We ran PBEsol on Na₆ZnSn₂ [C2/m, No. 12] ((010) in-plane biaxial strain of +2.4%) and found that its cell volume per atom is 28.7 Å³ per atom. Measurements on unstrained Na6ZnSn2 (C2/m) find a volume of 28.26 Å³/atom (293 K, diffraction).
When Hg3In2S6 [P3m1] (+3% uniaxial strain along [11-20], other dimensions held) is calculated with vdW-DF2, the E_strained − E_unstrained is 4.472 meV atom⁻¹ and the uniaxial tensile stress (negative in compression) is 1.629 GPa.
We ran PET-OMAD-S (machine-learned potential) on YSc₂InN₄ [Cm, No. 8] (uniaxially strained by +1.5% along [100], zero transverse strain) and found that its E_strained − E_unstrained is 2.829 meV atom⁻¹ and its uniaxial tensile stress (negative in compression) is 4.875 GPa.
When K₄SiCO₆ [C2, No. 5] (8 GPa) is calculated with HSEsol, the calculated minimum vertical band gap is 4.785 eV.
When LiIrAl2 [Fm-3m] is calculated with r2SCAN+SOC, the density of states N(E) averaged over approximately E_F ± 0.2 eV is 0.375 states/eV per atom and the Fermi-surface average of v_F is 7.506 10⁵ m/s.
We ran PET-OMat-S (machine-learned potential) on Cd₂SSe [P4/mmm, No. 123] and found that its ΔH_f is -0.48 eV/atom.
We ran r2SCAN on fluorite-type SiO₂ and found that its calculated E_gap is 2.68 eV. When SiO2 (amorphous, fused silica) is measured, the band gap is 9.0 eV (298 K).
We ran PBE on NbMoO₅ [Amm2, No. 38] (-1.5% uniaxial strain parallel to [001]) and found that its magnetization M is 0.09 μ_B/atom.
We ran PBE on Ba₂Ti₂Fe₂As₄O [I4/mmm, No. 139] (remark: doubtful) and found that its cell length a is 4.034 Å, its c lattice constant is 27.00 Å, its calculated density is 6.030 g/cm^3, its mean nearest-neighbour distance is 2.505 Å, its shortest O nearest-neighbour distance is 2.017 Å and its longest O–neighbour distance in the first coordination sphere is 2.017 Å. As measured, it has a = 4.028, c = 27.344 Å (intergrowth of BaFe2As2 and BaTi2As2O).
We ran LDA on WVS₂Se₂ [P-6m2, No. 187] (remark: doubtful: the smearing may have much effect on the result) and found that its density of states N(E) averaged over approximately E_F ± 0.2 eV is 0.523 states/eV per atom and its maximum site-projected spin moment is 0.000 μB.
When Nb₄C₃N [Pmm2, No. 25] is calculated with r2SCAN, the density of states N(E) averaged over approximately E_F ± 0.4 eV is 0.619 states/eV per atom and the relative energy vs. Fmm2 ordering is -0.613 meV atom⁻¹.
We ran PBE+D3(BJ) on Pt₄SSe₄Te₃ [P3m1, No. 156] ((0001) in-plane biaxial strain of -1.5%) (remark: doubtful: the average over energy may be far from the value at the Fermi level itself, and can even change the other way) and found that its density of states N(E) averaged over approximately E_F ± 0.4 eV is 0.343 states/eV per atom.
We ran LDA on MoSnTe₄ [P3m1, No. 156] (remark: doubtful: it includes the strain energy of another functional's geometry) and found that its ΔH_f is 0.06 eV/atom.
When NaCrNbS₄ [P2/m, No. 10] is calculated with PET-OMat-S (machine-learned potential), the ΔH_f is -0.95 eV/atom.
We ran SevenNet-0 (machine-learned potential) on LiNiO₂ [P4/mmm, No. 123] and found that its polycrystalline shear modulus in the Voigt-Reuss-Hill approximation is 62.36 GPa, its Hill Young's modulus E_H is 163.6 GPa, its stiffness matrix element C11 is 204.3 GPa, its stiffness matrix element C12 is 106.5 GPa, its stiffness matrix element C13 is 86.73 GPa and its stiffness matrix element C33 is 358.0 GPa.
When HfZrN₂ [P-6m2, No. 187] ((0001) in-plane biaxial strain of -1.6%) is calculated with PBE, the density of states N(E) averaged over approximately E_F ± 0.2 eV is 0.265 states/eV per atom.